Computed values

1. SrCa8Pd6 (R-3), (11-20) slab, 8.6 Å thick layer: PET-OMat-S (machine-learned potential) surface energy per unit area 0.64 J m-2
2. strontium pyrophosphate (C2/m), (110) slab, 11.4 Å thick layer: SevenNet-0+D3(BJ) (machine-learned potential) surface energy per unit area 0.65 J m-2
3. ScHf3N2 (P-3m1), neutral N vacancy (next to 4 Hf and 2 Sc), 36-atom cell, from the pure elements: MACE-MPA-0 (machine-learned potential) E_form 4.11 eV
4. Ti5In3 (Cmmm), Sn_In (next to 4 In and 8 Ti), on 1 of 12 sublattice sites: r2SCAN density of states within about 0.4 eV of the Fermi energy 1.133 states/eV per atom
5. SrCaZn2Si2 (P-3m1), neutral V_Sr, vs. pure elements, 24 atoms/cell: PET-OMAD-S (machine-learned potential) E_form 3.34 eV
6. Y2ZnGeN4 (Pm), As_N (next to 2 Ge), on 1 of 16 sublattice sites: r²SCAN+D3(BJ)-ATM substitution energy -1.54 eV
7. MgHfSb (P4/nmm), (001) slab, 7.3 Å thick layer: PBEsol surface energy per unit area 0.63 J m-2
8. La4PdAg3 (Pmm2), neutral V_Ag (site 1 of 3), supercell of 32 atoms: HSE06 density of states within about 0.4 eV of the Fermi energy 0.801 states/eV per atom
9. LiFeCl4 (I-4), Pb_Li, on 1 of 5 sublattice sites: optB88-vdW+U total spin magnetic moment of the cell 24 Bohr magnetons, maximum spin magnetic moment on a single atom 4.025 Bohr magnetons
10. Al6P2As3Sb (Pm), neutral Sb_P (site 1 of 2), supercell of 72 atoms: HSE06 avg. 1NN radial relaxation around the defect (+ outward, − inward) 0.208 angstrom, maximum change in position of a host atom 0.240 angstrom
11. Ta5NbIn2 (I4/mmm): PBEsol polycrystalline longitudinal sound velocity 4.423 km/s, aggregate shear-wave velocity VS 2.376 km/s, θD from the mean sound velocity 299.4 K
12. HfZrTaSi6 (P2), neutral V_Zr, supercell of 36 atoms: r2SCAN density of states within about 0.4 eV of the Fermi energy 0.315 states/eV per atom
13. U2Fe2Sn (P4/mbm): MACE-MPA-0 (machine-learned potential) cell volume per atom 18.0 Å³/atom; vs expt.: volume = 18.34 Å³/atom (diffraction)
14. Y2ZnIn, (110) slab, ~10 Å thick, outermost In replaced by Pb: SG4 E_vac − EF 3.53 eV
15. Pd4Co3CuO8 (R-3m): r2SCAN density of states within about 0.4 eV of the Fermi energy 0.279 states/eV per atom, spin polarization ratio near the Fermi energy -41.73 %, maximum spin magnetic moment on a single atom 0.810 Bohr magnetons
16. Bi2Sb2STe5 (Cm), neutral S_Sb (site 2 of 2), supercell of 30 atoms: rev-vdW-DF2 (remark: doubtful: the moment doesn't fit the electron count, so bands are partly filled on this k-mesh) total spin magnetic moment of the cell 0.779 Bohr magnetons, maximum spin magnetic moment on a single atom 0.097 Bohr magnetons
17. MgSnPAs (I212121), Ca substituting for Mg, 1 in 10: r²SCAN+D3(BJ) substitution energy -0.40 eV
18. TaNbMoRh (F-43m), neutral Rh_Nb, supercell of 32 atoms: AM05 density of states within about 0.4 eV of the Fermi energy 0.828 states/eV per atom
19. Ca3ZnAl3Sn2 (P-62m), (10-10) surface, 18.8 Å film: SCAN+rVV10 E_vac − EF 3.22 eV
20. Mg2Ge2PSb2As (C2): PBEsol+D3 hole eff. mass (directional harmonic avg.) 0.112 m_0, ΔH_mix relative to Mg2Ge2PAs3 (C2) and Mg2Ge2PSb3 (C2) 19.30 meV atom⁻¹
21. WMo3N2 (P-4m2), neutral V_N (next to 2 Mo and 4 W), vs. pure elements, 24 atoms/cell: PET-OMAD-S (machine-learned potential) E_form 0.72 eV
22. Pd2Au6Al (C2/m): PET-OMat-S (machine-learned potential) Hill shear modulus 20.06 GPa, E_VRH 57.36 GPa, νH 0.430, polycrystalline longitudinal sound velocity 3.245 km/s, aggregate shear-wave velocity VS 1.139 km/s, θD from the mean sound velocity 150.0 K
23. In3Ga2AlP6 (Pm): PBEsol lattice constant a 5.665 angstrom, b-axis length 3.995 angstrom, c-axis lattice parameter 12.01 angstrom
24. KLuO2 (R-3m), neutral V_Lu, supercell of 28 atoms: TM calculated largest spacing between adjacent energy levels near the Fermi level 3.791 eV, calculated energy separation between the highest filled and lowest empty states 0.000 eV
25. Cs2Mg2Zn6As5P (Fmm2): r2SCAN formation energy from the elements -0.52 eV/atom
26. Al2GeTe (I-42d), (110) slab, 10.5 Å thick layer: r2SCAN ionization energy 5.03 eV
27. Rb2NaRhBr6, (10-10) film, about 13 Å thick (on the ordered crystal's own axes), with K for the outermost Rb: PBEsol ionization energy 5.39 eV
28. Ca2In2S5 (P-3m1), atomically thin sheet, 1L: r²SCAN+D3(BJ) energy of cleavage 0.28 J m-2
29. CoNi2Sn4 (C2/m), (110) slab, 11.3 Å thick layer: r2SCAN average distance from each atom to its closest neighbor 2.516 angstrom, slab thickness between the outermost nuclei 10.63 angstrom, shortest interatomic distance 2.481 angstrom
30. Nb2IrS6 (C2/m), atomically thin sheet, 1L: r²SCAN+D3(BJ) calculated Eg 0.00 eV
31. rock-salt tin selenide (Fm-3m), Pb_Sn, on 1 of 16 sublattice sites: TM (remark: doubtful: it includes the strain energy of another functional's geometry) substitution energy -0.14 eV
32. Cu3Nb2O8 (P-1), Ir_Cu (site 1 of 2), on 1 of 6 sublattice sites: r²SCAN+D3(BJ) (remark: not the ground state) total spin magnetic moment of the cell 4 Bohr magnetons, maximum spin magnetic moment on a single atom 0.658 Bohr magnetons